Simulation summary

According to LDA, Cd₆S₅Se (P31m, no. 157) has a mean electron mass of 0.10 electron masses.
At the SevenNet-l3i5+D3(BJ) (machine-learned potential) level, the (010) surface of Ba2LaNbO6 (C2/m) (9.2 Å film) shows a surface energy of 1.3 J/m².
According to r²SCAN, the (110) surface of Mo (Im-3m) (20.1 Å film) (remark: doubtful: it includes the strain energy of another functional's geometry) has a surface energy of 3.1 J/m². Measurements on Mo (bcc, Im-3m) find a mean surface energy of 2.2 J/m².
At the r²SCAN level, Si substituting for Ga in FeGa (Pm-3m) (1 in 16) shows a density of states within about 0.4 eV of the Fermi level of 0.881 states/eV per atom, a spin polarisation near the Fermi level of -65.30 %, a net spin moment of the cell of 33.78 μB and a largest spin moment on one atom of 2.400 μB.
According to GGA-PBEsol, Cl₆CsInLiRb (F-43m, no. 216) has a mean electronic relative permittivity of 3.148, a long-wavelength refractive index (mean over directions) of 1.774 and a birefringence (extraordinary less ordinary index) of 0.000.
At the r²SCAN level, the (100) surface of Ru4Cu3Al3 (C2/m) (14.5 Å film) shows a density of states within about 0.2 eV of the Fermi level of 0.713 states/eV per atom.
According to SCAN, Li (R-3m) (under +2% of biaxial strain in the (111) plane) has a density of states within about 0.4 eV of the Fermi level of 0.439 states/eV per atom.
According to GGA-PBE, Li4AgCuSb2 (R3m) has a lowest optical phonon at the zone centre (negative if imaginary) of 45.09 cm⁻¹.
At the rev-vdW-DF2 level, an I substitutional on Te (I_Te) (next to 3 Sc) in Ge₂Sc₂Te₅ (P-3m1, no. 164) (1 in 20) shows a substitution energy of -0.3 eV.
At the r2SCAN0 level, ZnWO₄ (zinc tungstate) (C2/c, no. 15) shows a calculated band gap of 5.6 eV.
At the AM05 level, the (001) face of TiO₂ (titanium dioxide) (Pnma, no. 62) (4.5 Å film) shows an ionization potential of 5.9 eV. When TiO2 (P42/mnm) is measured, the ionisation energy is 7.57 eV (single crystal, (001) face, UPS work function plus XPS valence-band edge).
At the HSE06 level, the (100) face of ZrO₂ (zirconium dioxide) (P4₂/nmc, no. 137) (3.6 Å film) shows an ionization potential of 7.1 eV.
At the GGA-PBE level, a neutral O vacancy (V_O) (site 1 of 6) in ordered Ta₁.₅Nb₀.₅O₅ (Amm2, no. 38) (28-atom cell, from the pure elements) shows a defect formation energy of 6.0 eV.
According to HSE06@PBE, the (010) surface of IrSbTe (Pca21) (12.8 Å film) has an electron affinity of 4.4 eV.
According to GGA-PBEsol, a FeNi₂(001) slab (P2/m, no. 10) (12.1 Å film) has a surface energy of 2.5 J/m².
According to rVV10, a 2D sheet of ordered Sn₀.₅Ge₀.₅Bi₂Te₄ (P-1, no. 2) (1 layer) has an energy of formation of -0.2 eV per atom.